How well do first-principles methods describe SrPd2As2 (I4/mmm)?

Debye temperature. Calculations give 273.8 K with DFT-PBEsol, 255.6 K with PET-OMAD-S (machine-learned potential) and 275 K with DFT-r2SCAN. In the lab it is 298 K (ThCr2Si2-type, collapsed tetragonal, single crystal, calorimetric, low-temperature heat capacity).

Resistivity at 300 K. Calculations give 28.44 μΩ cm with DFT-PBEsol and 29.99 μΩ cm with DFT-r2SCAN. Experiment gives 20 μΩ cm (in the basal plane, 300 K, four-probe ac).